DFT results

| Formula | Symmetry | System | Method | Remark | Volume [Å³ per atom] | measured |
|---|---|---|---|---|---|---|
| C15 SrPd2 | - | - | r²SCAN+rVV10 | - | 20.0 | volume = 19.77 Å³/atom (diffraction) |
| rhombohedral Ti4VCN4 | R3m | - | PET-OMat-S (machine-learned potential) | - | 9.5 | - |
| monoclinic Li4Sb3Br3 | Cm | - | PBEsol+D3(BJ) | - | 25.1 | - |
| β-germanium(IV) nitride | P6_3/m | -1.5% (0001) biaxial strain | CHGNet 0.3.0+D3(BJ) (machine-learned potential) | - | 12.3 | - |
| hexagonal TaMoNi6 | P-6m2 | at 2.5 GPa | PBEsol | - | 11.6 | - |
| orthorhombic HfWTi2O8 | Pmm2 | +0.75% (001) biaxial strain | PET-MAD-S 1.6 (machine-learned potential) | doubtful: it relaxed to a cell whose proportions differ from the given one's by over 8% | 17.2 | - |
| hexagonal PtCu | P-6m2 | - | r²SCAN | - | 13.7 | - |
| MgZn4O5 | R3m | +2% biaxial strain in the (10-10) plane | rigid-ion Morse (force field) | - | 11.9 | - |